DFT results

rhombohedral B4C | r2SCAN+rVV10 | volume per atom: 7.3 A^3/atom
tetragonal spinel ZnMn2O4 | revPBE (remark: in its own antiferromagnetic order) | net spin moment: 0.00 μ_B/atom
tetragonal Cr5Ge3 (chromium germanide) (I4/mcm) | r2SCANh | μ_spin(Cr): 3.46 Bohr magnetons
chalcopyrite AgAlTe2 | PBE | volume per atom: 31.4 A^3/atom [lab value: volume 29.31 Å³/atom (diffraction)]
triclinic Rb2In2(Te4O10)(TeO3)2 (P-1) | r2SCAN | cohesive energy per atom: 3.90 eV/atom
monoclinic ZrSe3 (zirconium selenide) (P21/m) | PBE+D3 | volume per atom: 23.1 A^3/atom [lab value: volume 23.74 Å³/atom (diffraction)]
Nowotny–Juza LiZnN | optB88-vdW | enthalpy of formation: -0.42 eV/atom [lab value: formation enthalpy -137 kJ/mol (powder, high-temperature oxide melt drop solution calorimetry)]
monoclinic KZn4(BO3)3 (P2/c) | optB86b-vdW | volume per atom: 12.6 A^3/atom [lab value: volume 12.70 Å³/atom (diffraction)]
Ag2WO4 (Pnn2) | HSEsol (remark: the highest of several in any direction) | longitudinal optical phonon frequency at the Γ point: 947 cm-1
δ-Ni2Si | PBE | rigidity modulus μ of the isotropic aggregate: 61.5 GPa | orientation-averaged Young's modulus: 167 GPa | Poisson's ratio of a randomly oriented polycrystal: 0.355 | C11: 215 GPa | C12: 150 GPa | C13: 144 GPa [lab value: Young's modulus 160.88 GPa]
karrooite (MgTi2O5) | PBE0 | bulk modulus B_0: 183 GPa [lab value: bulk modulus 158 GPa (karrooite (pseudobrookite type), disordered cations, K' fixed at 4, high-pressure X-ray diffraction)]
chalcopyrite CuGaSe2 (I-42d), on the r2SCAN structure | r2SCAN with independent particles and HSE06's gap (remark: at long wavelengths) | optical refractive index: 2.86 | birefringence: 0.0102 [lab value: refractive index 2.97 (single crystal, at 810 nm), size of the birefringence 0.007 (ne > no)]